Simulation summary

Compound	Symmetry	Case	Theory	Remark	Result	experimental value
CoPb₂TeO₆	Fm3̄m	-	DFT-PBE	not the ground state	magnetization M 0.31 μB per atom	-
NiAgIn	P3m1	in the unit cell of NiCuIn	LAK	-	near-Fermi-level density of states (DOS, window half-width ≈ 0.2 eV) 0.382 states/eV per atom	-
AgCu₂Al	Cmmm	-	PBEsol+D3	doubtful: it includes the strain energy of another functional's geometry	E_f -0.11 eV atom⁻¹	-
ZnCdGaAl3O8	R3m	-0.75% biaxial strain in the (0001) plane	HSE06@PBE	-	theoretical band gap 4.59 eV	-
TaNb₅C₆	P6̄	under biaxial strain of -2% in the (0001) plane	DFT-r2SCAN	-	lattice parameter along the a axis 5.205 Å; c 6.094 Å; mass per unit volume 8.333 g/cm^3; strain along the (0001) plane normal 1.520 %	-
W₃ReS₄Se₄	P3m1	under biaxial strain of -2% in the (0001) plane	PBE+D3(BJ)	-	near-Fermi-level density of states (DOS, window half-width ≈ 0.4 eV) 0.195 states/eV per atom; ΔE vs. the undeformed cell 10.99 meV per atom; half-trace of the in-plane stress tensor (compression negative) -4.784 GPa	-
inverse perovskite Ca₃SnO	-	under biaxial strain of -1.5% in the (001) plane	optB86b-vdW	without LO-TO splitting	highest-frequency Γ mode without LO–TO splitting 337 1/cm	-
AgPO₂H₂	C2/m	-	HSE06@PBE	-	theoretical band gap 3.73 eV	-
Sc3InAlN5	Imm2	-	DFT-PBE	-	lattice parameter along the a axis 3.167 Å; lattice parameter b 4.522 Å; c 15.76 Å; mass per unit volume 5.102 g/cm^3; average nearest-neighbor distance ⟨d_NN⟩ 2.182 Å	-
CoNiSi₄	P4/mmm	uniaxially strained by -1.6% along [100]	PET-OMAD-S (machine-learned potential)	-	mean atomic volume 12.6 A^3/atom	-
Al₃P₂As	P3m1	-	DFT-PBE	-	mean atomic volume 21.8 A^3/atom	-
Li₂PdAl	F4̄3m	-	DFT-r2SCAN	-	mean atomic volume 14.0 A^3/atom	volume 13.72 Å³/atom (diffraction)
GeTiO₃	R3̄	ε_biax = -3% in the (0001) plane, all other strains zero	rev-vdW-DF2	-	average nearest-neighbor distance ⟨d_NN⟩ 1.902 Å; shortest O–neighbor distance in the first coordination shell 1.892 Å; maximum distance from O to its first-shell neighbors 2.004 Å	-
Ga5BN4P2	P3m1	-	PET-OMAD-S (machine-learned potential)	-	lowest q = 0 optical phonon frequency ν_opt (minus sign if imaginary) 58.31 1/cm	-
ferrous aluminate spinel	-	under biaxial strain of +0.75% in the (001) plane	DFT-PBEsol	-	theoretical band gap 0.00 eV	-
Sn2Ge5Si5	P1	-	DFT-r2SCAN	-	E_f 0.09 eV atom⁻¹	-
AlGaN2	R-3m	-	GW (G0W0 from PBE)	-	theoretical lowest direct band-gap energy E_dir 3.895 eV	-
Ca2OsH6	Fm-3m	-1% biaxial strain in the (110) plane	DFT-PBE	-	lowest q = 0 optical phonon frequency ν_opt (minus sign if imaginary) 163.3 1/cm	-
stannite CZSiS	I4̄2m	-	PBEsol+U	-	effective mass of electrons 0.23 m0	-
21R-SiC	R3m	+4.5% uniaxial strain along [1-100]	DFT-PBE	-	effective mass of electrons 0.40 m0	unstrained SiC (alpha, wurtzite, P63mc): electron mass 0.6 m_e (300 K)
TiPTe₃	-	two-dimensional (2D) nanosheet	MACE-MPA-0 (machine-learned potential)	-	E_f -0.35 eV atom⁻¹	-
beta-tritin tetranitride	P6₃/m	-	DFT (LDA)	-	bulk modulus B 121 GPa	Sn3N4 (γ, spinel, Fd-3m): bulk modulus 149 GPa (equation of state)
Ge₅HfN₈	Pm	-	DFT-PBE	without LO-TO splitting	highest-frequency Γ mode without LO–TO splitting 917 1/cm	-
Ta2O5	Cmmm	+1.5% biaxial strain in the (001) plane	DFT-PBE	-	mean high-frequency relative permittivity 5.476; orientationally averaged refractive index in the long-wavelength limit 2.340	unstrained Ta2O5 (phase not stated): electronic permittivity 4.84 (from refractive index squared), refractive index 2.24 (single crystal, at 514.5 nm)
Sr2CdAlBi4	I-4m2	-	PBE+D4	-	theoretical band gap 0.00 eV	-
HfZrN2Br2	-	sheet, +3% uniaxial strain in its plane, at right angles to a shortest lattice vector	DFT-r2SCAN	doubtful	electron affinity 4.40 eV	-
Ca3Ag3PSb2	P-6	-	PET-OMat-S (machine-learned potential)	-	mean atomic volume 23.5 A^3/atom	-
Nb2PtPdSi2	Pmn21	-	PET-OMat-S (machine-learned potential)	-	mean atomic volume 15.3 A^3/atom	-
InGa₂As₃	P3m1	-	PW91	-	mean atomic volume 26.0 A^3/atom	-
V₂MoRu₃Si₃	Amm2	-	PET-OMAD-S (machine-learned potential)	-	Hill-averaged shear modulus G_H 102.7 GPa; Hill-averaged Young's modulus 268.7 GPa; Poisson's ratio (Hill) 0.308; longitudinal wave speed c_L in a polycrystal 6.788 km/s; isotropic aggregate V_S 3.576 km/s; Debye temperature derived from elastic moduli 500.6 K	-
fcc Fe	Fm-3m	-	DFT-PBE	not the ground state	bulk modulus B 211 GPa	bulk modulus 127 GPa (fcc, zero-pressure term of linear pressure fit, synchrotron X-ray diffraction)
MnGe₃S₂Se₂	Imm2	under biaxial strain of -1.5% in the (001) plane	DFT-PBE	-	maximum distance from Mn to its first-shell neighbors 2.839 Å; strain along the (001) plane normal 0.478 %	-